Calculated properties

[SevenNet-l3i5 (machine-learned potential)] V2Cu5Pd (P-4m2, tetragonal) (remark: without LO-TO splitting): top zone-centre optical mode = 247 cm⁻¹
[r²SCAN] LaAuPb (P63mc, hexagonal), shear strain of +0.75% between the [1-100] and [0001] directions (remark: without LO-TO splitting): top zone-centre optical mode = 138 cm⁻¹
[MACE-MPA-0 (machine-learned potential)] Th2ZrO6 (P-3m1) (remark: without LO-TO splitting): top zone-centre optical mode = 592 cm⁻¹
[PET-OMat-S (machine-learned potential)] SrCd2Au2Al2 (R-3m) (remark: without LO-TO splitting): top zone-centre optical mode = 254 cm⁻¹
[GGA-PBEsol] Pt3Ni3Mg2 (Pmmm, orthorhombic) (remark: without LO-TO splitting): top zone-centre optical mode = 345 cm⁻¹
[GGA-PBEsol] SiO2 (Ia-3d, cubic), biaxial ε∥ = -0.75%, (111) plane (remark: without LO-TO splitting): top zone-centre optical mode = 1198 cm⁻¹; vs experiment: unstrained SiO2 (rutile (stishovite), P42/mnm): highest zone-centre phonon = 967 cm⁻¹ (Raman scattering)
[MACE-MPA-0 (machine-learned potential)] LaSeBr (Pnma, orthorhombic) (remark: without LO-TO splitting): top zone-centre optical mode = 168 cm⁻¹
[MACE-MPA-0 (machine-learned potential)] Ti2Co4ZnAl (P4/mmm, tetragonal) (remark: without LO-TO splitting): top zone-centre optical mode = 370 cm⁻¹
[PET-OMat-S (machine-learned potential)] Ta2Mn3Al (Cmmm) (remark: without LO-TO splitting): top zone-centre optical mode = 351 cm⁻¹
[SevenNet-l3i5 (machine-learned potential)] Cs3SO4Cl (P-43m, cubic) (remark: without LO-TO splitting): top zone-centre optical mode = 997 cm⁻¹
[PET-OMat-S (machine-learned potential)] VPt7 (Fm-3m, cubic) (remark: without LO-TO splitting): top zone-centre optical mode = 189 cm⁻¹
[MACE-MPA-0 (machine-learned potential)] FeBi3O7 (C2221, orthorhombic) (remark: not the ground state; without LO-TO splitting): top zone-centre optical mode = 471 cm⁻¹
[MACE-MPA-0 (machine-learned potential)] Zr2MoAu (P4/mmm, tetragonal) (remark: without LO-TO splitting): top zone-centre optical mode = 172 cm⁻¹
[r2SCAN+D3(BJ)] Cl (Cmce, orthorhombic), at a pressure of 1.5 GPa (remark: without LO-TO splitting): top zone-centre optical mode = 498 cm⁻¹; vs experiment: Cl (Cmce) at ambient pressure: highest zone-centre phonon = 539 cm⁻¹ (Raman spectroscopy)
[MACE-MPA-0 (machine-learned potential)] Hf4ZnC3 (P63/mmc, hexagonal) (remark: without LO-TO splitting): top zone-centre optical mode = 626 cm⁻¹
[MACE-MPA-0 (machine-learned potential)] Ta2Ir2Al (P4/mbm, tetragonal) (remark: without LO-TO splitting): top zone-centre optical mode = 175 cm⁻¹